At the r2SCAN level, K2O6SbTa (No. 225) (at p = 9 GPa) shows a calculated band gap of 3.37 eV.
According to r2SCAN+rVV10, Mo4S5Se3 (No. 8) (biaxial ε∥ = -3.6%, (100) plane) has a calculated band gap of 1.11 eV.
Experiment gives BaO3Ti (Pm-3m) a band gap of 3.41 eV (thermal gap from high-temperature equilibrium conductivity (above 600 C), conductivity minimum vs PO2). At the GW (G0W0@PBE) level, cubic BaO3Ti (No. 221) shows a calculated band gap of 3.04 eV.
According to PBE, Ag2Cu2Al intermetallic (No. 160) (biaxial ε∥ = -1.6%, (0001) plane) has a calculated band gap of 0.00 eV.
According to PBEsol, TaNb3P4 (tantalum niobium phosphide) (No. 47) has a calculated band gap of 0.00 eV.
In the lab, GaAlO3 (alloy, R-3c) shows a band gap of 6.45 eV (film, XPS energy-loss onset). According to HSE06@PBE, GaAlO3 (gallium aluminum oxide) (No. 4) (+1.5% [100] uniaxial strain, lateral dimensions fixed) has a calculated band gap of 5.09 eV.
According to r2SCAN, MgScPtSi (magnesium scandium platinum silicide) (No. 186) (-4.5% [1-100] uniaxial strain, lateral dimensions fixed) has a calculated band gap of 0.00 eV.
At the PBEsol level, GeO6Si2 (No. 21) (biaxial ε∥ = +2%, (100) plane) shows a calculated band gap of 4.17 eV.
According to r2SCAN+SOC, ScTaP2Cl2 (P2/m) (at 4 GPa) has a calculated band gap of 0.00 eV.
At the mBJ level, CsH2O4Sb (No. 4) (biaxial ε∥ = -0.75%, (001) plane) shows a calculated band gap of 4.88 eV.
According to mBJ, N2SiZn (No. 160) has a calculated band gap of 1.18 eV.
According to r2SCANh, BaCaTi2O6 (barium calcium titanium oxide) (No. 123) (-2% strain applied along the [001] axis) has a calculated band gap of 3.05 eV.
According to PBEsol, NbV4Si3 (niobium vanadium silicide) (No. 140) (biaxial ε∥ = +3.6%, (001) plane) has a calculated band gap of 0.00 eV.
In experiments on Si0.5Ge0.5 (alloy, amorphous), the optical gap is 1.45 eV (film, hydrogenated a-Si,Ge:H, about 50 at.% Ge, glow discharge, Tauc plot). At the PBEsol level, GeSi (No. 187) (remark: doubtful: the gap is so narrow that the bands may be crossed or inverted) shows a calculated band gap of 0.02 eV.
In the lab, GeN2Zn (Pna21) shows a band gap of 3.2 eV. At the HSE06 level, GeN2Zn (No. 160) shows a calculated band gap of 0.33 eV.
At the TPSS level, TiTaC2 (titanium tantalum carbide) (No. 12) (+2.25% strain applied along the [001] axis) shows a calculated band gap of 0.00 eV.
At the HSE06 level, Ge2Sc2Te5 (No. 164) shows a calculated band gap of 1.03 eV.
Experimentally, CaI2 (P-3m1) has a band gap of 6.0 eV. According to HSE06@PBE, CaI2 (calcium iodide) (No. 58) has a calculated band gap of 4.63 eV.
At the r2SCAN level, ZrTaTi6Si8 (zirconium tantalum titanium silicide) (No. 25) (at p = 4 GPa) shows a calculated band gap of 0.00 eV.
According to HSE06, YScN2 (yttrium scandium nitride) (No. 123) has a calculated band gap of 0.95 eV.
According to HSE06@PBE, InAlAs2 (indium aluminum arsenide) (No. 156) (+3.6% [0001] uniaxial strain, lateral dimensions fixed) has a calculated band gap of 0.76 eV.
According to rev-vdW-DF2, Ge3S2Se2Sn (No. 6) (biaxial ε∥ = -1.5%, (001) plane) has a calculated band gap of 0.43 eV.
According to RPBE, BaCaHf2O6 (barium calcium hafnium oxide) (No. 25) (at p = 6 GPa) has a calculated band gap of 3.89 eV.
At the LDA level, MoS2Se6W3 (No. 156) (biaxial ε∥ = +0.8%, (0001) plane) shows a calculated band gap of 0.41 eV.